[PBE+D3(BJ)] AuHO (Aem2), under biaxial strain of -0.8% in the (100) plane: elastic strain energy = 0.466 meV/atom, average in-plane normal stress (+ tensile, − compressive) = -0.482 GPa
[DFT (PBEsol)] Sr₂TiPbO₆ (Fm3̄m): ΔHf = -2.48 eV/atom
[GFN1-xTB (tight binding)] 2H-SiC (P6₃mc), -1.5% strain applied along the [112̄0] axis: elastic strain energy = 2.850 meV/atom, uniaxial stress σ (positive in tension) = -5.384 GPa
[rSCAN] MgY₂O₄ (I4/mmm) (remark: doubtful): hole effective mass mh* harmonically averaged over directions = 1.267 m₀
[MACE-MPA-0 (machine-learned potential)] Y₂GeSiO₇ (Cm), +2% biaxial (001) strain at constant perpendicular cell length: elastic strain energy = 9.802 meV/atom, average in-plane normal stress (+ tensile, − compressive) = 5.456 GPa
[rigid-ion Morse (force field)] ZnSiO3 (Cm) (remark: without LO-TO splitting): maximum zone-center phonon frequency (no LO-TO splitting) = 961 cm⁻¹
[DFT (PBE)] AgCuS2 (P21/c), +1.5% biaxial strain in the (001) plane, other dimensions held: calculated VBM–CBM gap = 0.00 eV
[DFT (PBEsol)] rhombohedral Sb: volume = 29.9 Å³ per atom; vs measured: volume = 29.99 Å³/atom (78 K, diffraction)
[PET-MAD-S 1.6 (machine-learned potential)] ZrMoCSi (R3m): volume = 14.5 Å³ per atom
[DFT (PBEsol)] TaVCN (P3m1), under biaxial strain of +1.5% in the (101̄0) plane: D(E) averaged from about 0.2 eV below to about 0.2 eV above EF = 0.685 states/eV per atom, Fermi-surface average of vF = 2.804 10⁵ m/s, elastic strain energy = 9.628 meV/atom, average in-plane normal stress (+ tensile, − compressive) = 10.24 GPa
[HSEsol] Sc₂AlBiO₆ (R3), under biaxial strain of +1% in the (0001) plane: calculated VBM–CBM gap = 3.80 eV
[r2SCAN meta-GGA] TaNb₃P₄ (Cc), Cc-ordered, unlike-pair fraction 50% (remark: doubtful: it includes the strain energy of another functional's geometry): ΔHf = -1.07 eV/atom
[DFT (PBE)] RhCo (R3̄m), 1.5 GPa: magnetization M = 1.07 μ_B/atom
[MACE-MPA-0 (machine-learned potential)] cuprite-type Ag₂O: modulus of rigidity (Hill average) = 3.51 GPa, modulus of elasticity (Hill average) = 10.34 GPa, c11 = 65.05 GPa, c12 = 58.58 GPa, c44 = 3.71 GPa, VRH Poisson's ratio = 0.472
[PET-MAD-S 1.6 (machine-learned potential)] cubic SrTiO3 (Pm-3m), +2% uniaxial strain along [110]: lowest zone-centre optic mode frequency (negative when imaginary) = -140.0 cm⁻¹
[DFT (PBEsol)] InGa₂Al₃P₆ (Cm), -1.6% strain applied along the [001] axis: average electron effective mass = 0.36 m₀
[WC] W₂MoSe₉ (Cmmm): ΔHf = 0.21 eV/atom
[SevenNet-0 (machine-learned potential)] SiSn (Cm), +0.75% strain applied along the [010] axis: volume = 27.3 Å³ per atom
[MACE-MPA-0 (machine-learned potential)] Mn₃SnC (Pm3̄m), under biaxial strain of +1.2% in the (111) plane: volume = 12.6 Å³ per atom
[DFT (PBEsol)] SrSb₂Ta₂O₉ (I4/mmm), 4 GPa: calculated VBM–CBM gap = 2.11 eV
[DFT (PBEsol)] Cd2Zn3S4Se (R3m): lattice constant a = 3.945 Å, cell parameter along the c axis = 48.88 Å, mass per unit volume = 4.750 g cm⁻³, average nearest-neighbor distance ⟨dNN⟩ = 2.379 Å
[DFT (PBE)] MoSiC₂ (P6₃mc), 6 GPa: DOS at the Fermi level = 0.326 states/eV per atom
[SevenNet-l3i5+D3(BJ) (machine-learned potential)] BaAl2ZrO6 (R32): ΔHf = -2.94 eV/atom
[WC] C15 TiCo2 (Fd-3m): calculated VBM–CBM gap = 0.00 eV
[RPBE] wurtzite GaN (P63mc): lowest zone-centre optic mode frequency (negative when imaginary) = 132.9 cm⁻¹
[revPBE] L12 PdCu₃ (Pm3̄m): D(E) averaged from about 0.2 eV below to about 0.2 eV above EF = 0.376 states/eV per atom, Fermi-surface average of vF = 6.994 10⁵ m/s
[optB86b-vdW] WMoSe₄, 2D sheet, biaxial in-plane strain ε = -1.6%: ionization energy = 5.34 eV
[r2SCAN meta-GGA] Heusler LiIrGa₂, under biaxial strain of +3% in the (001) plane: mass per unit volume = 10.12 g cm⁻³, average nearest-neighbor distance ⟨dNN⟩ = 2.626 Å, smallest first-neighbour distance of gallium = 2.626 Å, first-shell Ga bond distance (max.) = 2.626 Å, ε⊥ (normal to the (001) plane) = -4.501 %
[DFT (PBEsol)] VNbO₄ (P4̄m2), in the unit cell of AlNbO₄: magnetization M = 0.33 μ_B/atom
[DFT (PBE)] CsK₃Cl₄ (R3̄m), -2.4% [112̄0] uniaxial strain, lateral dimensions fixed: average nearest-neighbor distance ⟨dNN⟩ = 3.209 Å, smallest first-neighbour distance of chlorine = 3.176 Å, first-shell Cl bond distance (max.) = 3.457 Å
[r2SCAN meta-GGA] TlSbS₃ (Pnma): volume = 24.9 Å³ per atom
[DFT (PBEsol)] CuIn₃ (P4/mmm), in the unit cell of AgIn₃: Fermi-surface average of vF = 9.002 10⁵ m/s